CaWO4 [I41/a], -3% uniaxial strain along [001] by MACE-MPA-0 (machine-learned potential) -> average volume per atom 13.5 Å³ per atom; vs observed: unstrained CaWO4 (I41/a): volume 13.03 Å³/atom (diffraction)
BaSnCuSe3 [P21/m], -2% biaxial strain in the (010) plane by DFT-PBEsol -> average volume per atom 25.5 Å³ per atom
Fe3CoPtNi7 [Pmmm], -0.5% biaxial strain in the (001) plane by MACE-MPA-0 (machine-learned potential) -> average volume per atom 11.6 Å³ per atom
Ti2Pt3 [Cmcm], +2.4% uniaxial strain along [001] by DFT-PBEsol -> average volume per atom 15.4 Å³ per atom
Ni₂Cu₅Co [I4/mmm] by SevenNet-l3i5 (machine-learned potential) -> average volume per atom 11.4 Å³ per atom
Sc4Te3Se [Cmmm], -1.2% uniaxial strain along [100] by DFT-PBEsol -> average volume per atom 23.1 Å³ per atom
As₂Ga₂S₃Te₃ [R3m], -0.5% equibiaxial strain in (0001) by r2SCAN+rVV10 -> average volume per atom 23.2 Å³ per atom
Ag₃GeS₄ [Pmn2₁], -2% axial strain in the [001] direction by DFT-r2SCAN -> average volume per atom 22.2 Å³ per atom
GaInZn₃Se₆ [R3] by SevenNet-0 (machine-learned potential) -> average volume per atom 25.7 Å³ per atom
Sc₂TlRbS₄ [P-6m2] by DFT-PBEsol -> average volume per atom 22.8 Å³ per atom
TaAu3 [Pmmn] by HISS -> average volume per atom 17.0 Å³ per atom
BeAg2SiTe3S [P1] by DFT-r2SCAN -> average volume per atom 25.6 Å³ per atom